{"compound": "Li2Ga2O(BO3)2", "space_group": "P21/m", "method": "HSE06 hybrid DFT", "E_form [eV/atom]": -2.23}
{"compound": "PtCd3Zn", "space_group": "P213", "method": "r2SCAN+rVV10", "V/N [A^3/atom]": 17.5}
{"compound": "KDy(SO₄)₂", "space_group": "No. 164", "method": "r2SCAN meta-GGA", "V/N [A^3/atom]": 16.1}
{"compound": "ordered Rb₀.₈Li₀.₂Cl", "space_group": "No. 83", "method": "r2SCAN+rVV10", "crystal density [g/cc]": 3.10, "energy above the convex hull of competing phases [meV per atom]": 41, "cohesive energy [eV/atom]": 3.36}
{"compound": "Co₂O(PO₄)", "space_group": "No. 15", "method": "r2SCAN+U", "maximum local moment m_max [μ_B]": 2.93, "magnetization [T]": 0.00, "energy of the lowest non-ferromagnetic order relative to the ferromagnetic state [meV per magnetic atom]": -113}
{"compound": "Sr₂ZnSb₂", "space_group": "No. 59", "method": "r2SCAN meta-GGA", "magnetic moment [μ_B/atom]": 0.00}
{"compound": "ordered In₀.₅Ga₀.₅S", "space_group": "No. 31", "method": "r2SCAN meta-GGA", "magnetic moment [μ_B/atom]": 0.00}
{"compound": "Ca5SbAs2", "space_group": "I4/mcm", "method": "DFT (PBE)", "V/N [A^3/atom]": 28.4}
{"compound": "NaLaTc2O6", "space_group": "Pmc21", "method": "r2SCAN+rVV10", "crystal density [g/cc]": 6.32, "energy above the convex hull of competing phases [meV per atom]": -36, "cohesive energy [eV/atom]": 5.92}
{"compound": "Bi₂O₂(TeO₃)", "space_group": "No. 4", "lab value": "Bi2O2(TeO3) (Aem2): band gap 3.21 eV", "method": "HSE06 hybrid DFT", "theoretical Eg [eV]": 2.81}
{"compound": "TlSbO₂", "space_group": "No. 15", "method": "vdW-DF-cx", "crystal density [g/cc]": 7.44, "energy above the convex hull of competing phases [meV per atom]": -14}
{"compound": "RbNaPb₂Se₃", "space_group": "No. 2", "method": "r2SCAN meta-GGA", "V/N [A^3/atom]": 34.2}
{"compound": "Mn₂CoGa", "space_group": "No. 40", "lab value": "Mn2CoGa (F-43m): saturation moment per atom 0.525 μB (5 K, magnetometry)", "method": "r2SCAN meta-GGA", "magnetic moment [μ_B/atom]": 0.00}
{"compound": "CoCrO(PO₄)", "space_group": "No. 15", "method": "r2SCANh", "maximum local moment m_max [μ_B]": 2.63, "magnetization [T]": 0.00, "energy of the lowest non-ferromagnetic order relative to the ferromagnetic state [meV per magnetic atom]": -21}
{"compound": "NH₄N₅S₄O", "space_group": "No. 12", "method": "r2SCAN+D4", "E_form [eV/atom]": 0.06}
{"compound": "NaAuGe", "space_group": "No. 44", "lab value": "volume 20.09 Å³/atom (diffraction)", "method": "r2SCAN meta-GGA", "V/N [A^3/atom]": 20.1}
{"compound": "Sc₂Sn₃I₈Br₄", "space_group": "No. 3", "method": "HSE06 hybrid DFT", "theoretical lowest direct bandgap [eV]": 2.76}
{"compound": "FeSnSe2", "space_group": "P21/m", "method": "DFT (PBE)", "V/N [A^3/atom]": 27.8}
{"compound": "BaSb2O6", "space_group": "P-31m", "method": "G0W0 with spin-orbit coupling", "theoretical Eg [eV]": 5.65}
{"compound": "Cs₂NbVBr₆", "space_group": "No. 164", "method": "HSE06 hybrid DFT", "theoretical Eg [eV]": 2.75}
{"compound": "W", "method": "r2SCAN meta-GGA", "N(EF) divided by the mean N(E) on the fuller side": 0.58, "average density of states on the fuller side [per eV per atom]": 0.65}
{"compound": "CsTlWO4", "space_group": "P3m1", "method": "HSEsol", "theoretical lowest direct bandgap [eV]": 4.58, "theoretical band gap with SOC [eV]": 4.24, "crystal density [g/cc]": 6.50, "energy above the convex hull of competing phases [meV per atom]": -1}
{"compound": "FeSc₂CrN₄", "space_group": "No. 5", "method": "HSE06+D3", "E_form [eV/atom]": -1.35}
{"compound": "CsCo₂Te₂", "space_group": "No. 139", "method": "r2SCAN+rVV10", "remark": "the magnetic order is undecided", "maximum local moment m_max [μ_B]": 2.07, "magnetization [T]": 0.00, "abs((N_↑ − N_↓)/(N_↑ + N_↓)) at EF [%]": 0.0, "energy of the lowest non-ferromagnetic order relative to the ferromagnetic state [meV per magnetic atom]": -1}